## Ga(SH)S [Pna21, No. 33]
hybrid DFT (HSE06) results
calculated band gap: 3.68 eV

## AcMnO3 [Pm-3m, No. 221]
DFT (r2SCAN) results
shear modulus: 98 GPa
Young's modulus: 249 GPa

## Mn3Fe [P1, No. 1]
DFT (r2SCAN) results
calculated band gap: 0.00 eV

## HgInPSe [R3m, No. 160]
r2SCAN+rVV10 results
flatness of the equilibrium shape: 1
mean surface energy of the equilibrium shape: 0.57 J/m²

## spinel Cu2GeO4 [I41/amd, No. 141]
DFT (r2SCAN) results
density: 5.79 g/cm³
energy above competing phases: 42 meV/atom
cohesive energy: 4.47 eV/atom

## Hf4Ni4Si7 [I4/mmm, No. 139]
DFT (r2SCAN) results
bulk modulus: 183 GPa

## KEr2CuSe4 [Cmcm]
DFT (r2SCAN) results
volume: 25.0 Å³ per atom
experiment: volume 24.69 Å³/atom (diffraction)

## Gd3CoAl3Si2 [P-62m, No. 189]
DFT (r2SCAN) results
largest atomic moment: 7.08 μB
magnetisation: 0.00 T
size of the spin polarisation at Fermi level: 0.00 %
lead of parallel spins over the best other order: -11 meV per magnetic atom

## chalcopyrite AgAlSe2
HSE06+D3 results
calculated band gap: 2.44 eV
experiment: band gap 2.55 eV (chalcopyrite)

## Mn13Fe3 [Amm2], (031) surface
DFT (r2SCAN) results
surface energy: 1.96 J/m²

## ZnAlAsSe [R3m, No. 160]
r2SCAN+rVV10 results
density: 4.54 g/cm³
energy above competing phases: 0 meV/atom
cohesive energy: 3.51 eV/atom

## PbSnS2 [Pmc21, No. 26]
vdW-DF3-opt2 results
density: 6.42 g/cm³
energy above competing phases: 11 meV/atom
experiment: PbSnS2 (teallite, Pnma): density 6.501 g/cm³

## K8Ag8YBi7Cl40 [P-1, No. 2]
HSEsol results
calculated band gap: 3.68 eV

## Cu2Ga2Te3Se [C2, No. 5], (11-1) surface
band alignment (HSE06, as a correction to r2SCAN+rVV10) results
limiting barrier from rutile TiO2 by HSE06: -3.07 eV
barrier for holes from rutile TiO2 by HSE06: -3.07 eV
barrier for electrons from rutile TiO2 by HSE06 at the most stable face: 1.03 eV

## LiHf3As4 [Pm-3m, No. 221]
DFT (r2SCAN) results
shear modulus: 70 GPa
Young's modulus: 174 GPa

## Zn2AlO2N [Cmc21, No. 36]
hybrid DFT (HSE06) results
calculated band gap: 3.34 eV